DFT results

## rhombohedral BiSbSeTe₂ [R3m], 2D form, 1-layer
HSE06@PBE results
computed minimum direct band gap: 1.727 eV

## half-Heusler PtYSb
DFT-r2SCAN results
computed minimum direct band gap: 0.444 eV
experimental value: band gap 0.16 eV (high-temperature resistivity)